MgZn2O3 (C2/m)
functional: rigid-ion Morse (force field)
volume: 9.2 Å³/atom

AlN (P-6m2)
functional: LDA
volume: 8.7 Å³/atom
experiment: AlN (P63mc): volume 10.43 Å³/atom (diffraction)

Ba2CdGe2O7 (P-421m)
functional: PBEsol
volume: 17.2 Å³/atom

Sr3ScMnO6 (C2/c)
functional: PBE+U
volume: 14.1 Å³/atom

Nb3TaO8 (C222), external pressure of 8 GPa
functional: PBEsol
volume: 11.2 Å³/atom

Ba3BPO7 (P63mc), [0001] axis strained uniaxially by -0.75%
functional: PET-OMAD-S (machine-learned potential)
volume: 15.9 Å³/atom

corundum-type Mg4Ta2O9 (P-3c1)
functional: r2SCAN
volume: 10.7 Å³/atom
experiment: volume 10.82 Å³/atom (diffraction)

Co3Ag3Sn2 (P4mm), external pressure of 10 GPa
functional: PBE
volume: 14.9 Å³/atom